{"compound": "CrPt3", "space_group": "I4/mmm", "system": "ferromagnetic (110) planes stacked antiferromagnetically", "method": "DFT (PBEsol)", "computed band gap [eV]": 0.00}
{"compound": "Ti4Ni", "space_group": "I4/m", "method": "SevenNet-0 (machine-learned potential)", "V/N [Å³/atom]": 15.4}
{"compound": "K2UF6", "space_group": "P-62m", "method": "HISS", "maximum local spin moment [Bohr magnetons]": 1.710}
{"compound": "Ir3NiSi2", "space_group": "I-42d", "method": "DFT (r2SCAN)", "mean density of states in a window of roughly ±0.4 eV centred on EF [states/eV per atom]": 0.564, "total energy with respect to the P-4m2-ordered phase [meV/atom]": -3.205}
{"compound": "diindium trioxide", "space_group": "Cmc21", "system": "under biaxial strain of -3% in the (001) plane", "method": "DFT (r2SCAN)", "electron band mass [m_e]": 0.30, "experiment": "unstrained In2O3 (Ia-3): electron mass 0.3 m_e (crystalline)"}
{"compound": "RbLiAuBr4", "space_group": "Pmmm", "method": "MACE-MPA-0 (machine-learned potential)", "lowest optical-branch frequency at the BZ center (negative for an imaginary mode) [1/cm]": -148.8}
{"compound": "Re3Cr2", "space_group": "P4/mmm", "method": "WC", "mean density of states in a window of roughly ±0.2 eV centred on EF [states/eV per atom]": 1.165}
{"compound": "NaLiZnO2", "space_group": "P3m1", "system": "-3.6% [0001] uniaxial strain", "method": "DFT (PBEsol)", "V/N [Å³/atom]": 10.6}
{"compound": "PoPBr", "space_group": "P3m1", "method": "r2SCAN+D3(BJ)", "incompressibility [GPa]": 29}
{"compound": "La3RhZn3Sn2", "space_group": "P-62m", "method": "BLYP", "mean density of states in a window of roughly ±0.2 eV centred on EF [states/eV per atom]": 0.393}
{"compound": "NbMoCo", "space_group": "I4mm", "method": "DFT (PBEsol)", "V/N [Å³/atom]": 14.2}
{"compound": "MgAg2F8", "space_group": "I422", "method": "TM", "computed band gap [eV]": 1.18}
{"compound": "Hg2CdTe3", "space_group": "P-3m1", "method": "PET-OMat-S (machine-learned potential)", "lowest optical-branch frequency at the BZ center (negative for an imaginary mode) [1/cm]": -50.02}
{"compound": "ScFe5", "space_group": "P6/mmm", "method": "MACE-MPA-0 (machine-learned potential)", "incompressibility [GPa]": 124}
{"compound": "FePt4PdSb", "space_group": "P4/mmm", "method": "DFT (LDA)", "mean density of states in a window of roughly ±0.4 eV centred on EF [states/eV per atom]": 0.613, "maximum local spin moment [Bohr magnetons]": 3.294}
{"compound": "iron monoboride", "space_group": "I41/amd", "system": "under 10 GPa pressure", "method": "PBEsol+SOC", "mean density of states in a window of roughly ±0.2 eV centred on EF [states/eV per atom]": 0.715, "maximum local spin moment [Bohr magnetons]": 1.321, "largest absolute orbital contribution to an atom's magnetic moment [Bohr magnetons]": 0.029, "experiment": "FeB (Pnma) at ambient pressure: ordered moment 1.1 μB (for Fe, 4 K, magnetisation)"}
{"compound": "AlGa4Sb3As2", "space_group": "R3m", "method": "DFT (PBEsol)", "V/N [Å³/atom]": 26.4}
{"compound": "C14H18Br2At2N2", "space_group": "P-1", "system": "+1.5% [100] uniaxial strain", "method": "DFT (PBEsol)", "V/N [Å³/atom]": 13.4}
{"compound": "WIn2OF5", "space_group": "I4mm", "system": "under 6 GPa pressure", "method": "optPBE-vdW", "V/N [Å³/atom]": 15.6}
{"compound": "ordered Ga0.4Al0.6Sb", "space_group": "Cm", "method": "SCAN+rVV10", "computed Eg (direct) [eV]": 0.969}
{"compound": "CsCl-type MnRh", "system": "120° spin-spiral state", "method": "DFT (LDA)", "mean density of states in a window of roughly ±0.4 eV centred on EF [states/eV per atom]": 1.025, "maximum local spin moment [Bohr magnetons]": 3.297, "E − E(FM start) [meV per Mn atom]": -9.235, "experiment": "MnRh (tetragonal CuAu (L1_0) type, P4/mmm): ordered moment 2.3 μB (for Mn, 77 K, neutron diffraction)"}
{"compound": "VMoPtNi", "space_group": "Pmmm", "method": "MACE-MPA-0 (machine-learned potential)", "V/N [Å³/atom]": 13.7}
{"compound": "B2 TiPd", "space_group": "Pm-3m", "system": "under 5 GPa pressure", "method": "hybrid DFT (HSE06)", "mean density of states in a window of roughly ±0.2 eV centred on EF [states/eV per atom]": 0.876, "⟨vF⟩ [10⁵ m/s]": 5.473}
{"compound": "Rb3SeO4F", "space_group": "I4/mcm", "method": "DFT (r2SCAN)", "V/N [Å³/atom]": 19.2}
{"compound": "Ti2Rh4Ni2B", "space_group": "I4/mmm", "method": "DFT (PBEsol)", "remark": "without LO-TO splitting", "highest phonon wavenumber at q = 0 (without LO–TO splitting) [1/cm]": 681}
{"compound": "Pt2PdNi3", "space_group": "P2/m", "method": "EAM (force field)", "remark": "without LO-TO splitting", "highest phonon wavenumber at q = 0 (without LO–TO splitting) [1/cm]": 265}
{"compound": "InAlTe2", "space_group": "R-3m", "method": "hybrid DFT (HSE06)", "remark": "doubtful: it includes the strain energy of another functional's geometry", "formation energy per atom [eV/atom]": -0.36}
{"compound": "Hf2ZrTiO8", "space_group": "P-42m", "system": "under biaxial strain of -0.5% in the (001) plane", "method": "r2SCANh", "computed Eg (direct) [eV]": 4.844}
{"compound": "MgIn", "space_group": "C2/m", "method": "MS0", "formation energy per atom [eV/atom]": -0.13}
{"compound": "ordered NbBr3.5Cl0.5", "space_group": "Cm", "method": "hybrid DFT (HSE06)", "computed band gap [eV]": 1.79}
{"compound": "Co6Ge5Al", "space_group": "Cmmm", "method": "DFT (PBEsol)", "mean density of states in a window of roughly ±0.4 eV centred on EF [states/eV per atom]": 0.622, "spin polarisation in the vicinity of the Fermi level [%]": -33.17, "GH [GPa]": 49.92, "polycrystalline Young's modulus (Hill) [GPa]": 137.3, "maximum local spin moment [Bohr magnetons]": 0.740, "Poisson's ratio from the Hill-averaged bulk and shear moduli": 0.375}
{"compound": "Cu2NiAl3", "space_group": "P4/mmm", "method": "DFT (r2SCAN)", "remark": "doubtful: two programs disagree under PBEsol", "refractive index at a wavelength of 589 nm": 2.922, "refractive index at a wavelength of 193 nm": 1.282}